{"compound": "AgAl5", "space_group": "P2/m, no. 10", "method": "EAM (force field)", "volume per atom [Å³/atom]": 16.6}
{"compound": "Al3NSb2", "space_group": "I-4m2, no. 119", "method": "HSE06", "volume per atom [Å³/atom]": 20.9}
{"compound": "PtAg3", "space_group": "Pm-3m, no. 221", "system": "at 4 GPa", "method": "LDA", "volume per atom [Å³/atom]": 15.3}
{"compound": "InGaAl2P4", "space_group": "P-42m", "method": "r2SCAN", "volume per atom [Å³/atom]": 21.7}
{"compound": "InB3Sb2As2", "space_group": "Amm2", "method": "HISS", "volume per atom [Å³/atom]": 19.1}
{"compound": "cadmium metatitanate", "space_group": "Cmc21, no. 36", "method": "MACE-MPA-0 (machine-learned potential)", "volume per atom [Å³/atom]": 12.0, "observed": "CdTiO3 (Pna21): volume = 11.03 Å³/atom (diffraction)"}
{"compound": "In3GaAlAs5", "space_group": "Cm, no. 8", "method": "r2SCAN", "volume per atom [Å³/atom]": 26.1}
{"compound": "MnAl2", "space_group": "P6/mmm, no. 191", "method": "LDA", "remark": "not the ground state; doubtful", "volume per atom [Å³/atom]": 12.6}
{"compound": "arsenopyrite-type RuSbTe", "space_group": "P21/c", "method": "r2SCAN", "volume per atom [Å³/atom]": 22.4}
{"compound": "Cd2BiSbO6", "space_group": "R-3", "method": "SCAN+rVV10", "volume per atom [Å³/atom]": 13.6}
{"compound": "gallium orthoniobate", "space_group": "C2/m, no. 12", "system": "-1.5% biaxial strain in the (001) plane", "method": "PBEsol", "volume per atom [Å³/atom]": 12.2, "observed": "unstrained GaNbO4 (C2): volume = 12.59 Å³/atom (diffraction)"}
{"compound": "scandium trichloride", "space_group": "Pm-3m, no. 221", "method": "PBEsol", "volume per atom [Å³/atom]": 29.8, "observed": "ScCl3 (R-3): volume = 26.11 Å³/atom (293 K, diffraction)"}
{"compound": "ordered Mg0.5Hg0.5S", "space_group": "R-3m, no. 166", "method": "LDA", "volume per atom [Å³/atom]": 23.3}
{"compound": "Na6Al2As3P", "space_group": "Cm", "method": "LDA", "volume per atom [Å³/atom]": 22.4}
{"compound": "YPdZnSi2", "space_group": "I-4m2", "method": "MACE-MPA-0 (machine-learned potential)", "volume per atom [Å³/atom]": 17.1}
{"compound": "zirconium chloride", "space_group": "I-42m, no. 121", "system": "at 8 GPa", "method": "LDA", "volume per atom [Å³/atom]": 21.3, "observed": "ZrCl4 (P2/c) at ambient pressure: volume = 27.82 Å³/atom (diffraction)"}
{"compound": "Ca2TiO4", "space_group": "Pbam", "method": "PBEsol", "volume per atom [Å³/atom]": 11.9}
{"compound": "cadmium(II) telluride", "method": "Stillinger-Weber (force field)", "volume per atom [Å³/atom]": 34.4, "observed": "volume = 34.01 Å³/atom (diffraction)"}
{"compound": "Pd3Al", "space_group": "Immm", "method": "HSE06", "volume per atom [Å³/atom]": 14.6}
{"compound": "In4P3Bi", "space_group": "P-43m", "method": "r2SCAN", "volume per atom [Å³/atom]": 28.6}
{"compound": "SnGe4Si", "space_group": "Imm2, no. 44", "system": "at 3 GPa", "method": "SevenNet-l3i5 (machine-learned potential)", "volume per atom [Å³/atom]": 23.8}
{"compound": "TaAu3", "space_group": "P4/nmm", "method": "MACE-MPA-0 (machine-learned potential)", "volume per atom [Å³/atom]": 18.1}
{"compound": "Ti2RuAl3", "space_group": "P3m1, no. 156", "method": "rSCAN", "volume per atom [Å³/atom]": 15.8}
{"compound": "Sr2Ni2GaGe", "space_group": "P4mm, no. 99", "method": "PBEsol", "volume per atom [Å³/atom]": 21.8}
{"compound": "Rh5Cd", "space_group": "P4/mmm, no. 123", "system": "+2.4% uniaxial strain along [110]", "method": "r2SCAN", "volume per atom [Å³/atom]": 14.7}
{"compound": "Na3Sr3Zn3Bi2As", "space_group": "Imm2, no. 44", "method": "r2SCAN", "volume per atom [Å³/atom]": 28.0}
{"compound": "zirconium disilicide", "space_group": "Cmcm, no. 63", "system": "-2% biaxial strain in the (001) plane", "method": "r²SCAN+rVV10", "volume per atom [Å³/atom]": 16.2, "observed": "unstrained ZrSi2 (Cmcm): volume = 16.79 Å³/atom (diffraction)"}
{"compound": "SrYPtGa", "space_group": "Amm2", "method": "PET-OMAD-S (machine-learned potential)", "volume per atom [Å³/atom]": 25.2}
{"compound": "Be3ZnSeTe3", "space_group": "Pm, no. 6", "method": "GFN1-xTB (tight binding)", "volume per atom [Å³/atom]": 22.1}
{"compound": "ordered Zr0.5Hf0.5Ru", "space_group": "Fm-3m, no. 225", "method": "r2SCAN", "volume per atom [Å³/atom]": 17.1}
{"compound": "In2AlBN4", "space_group": "I-4, no. 82", "system": "-1% uniaxial strain along [110]", "method": "PET-OMat-S (machine-learned potential)", "volume per atom [Å³/atom]": 11.4}
{"compound": "Ge7Si9", "space_group": "P3m1", "method": "r2SCAN", "volume per atom [Å³/atom]": 21.2}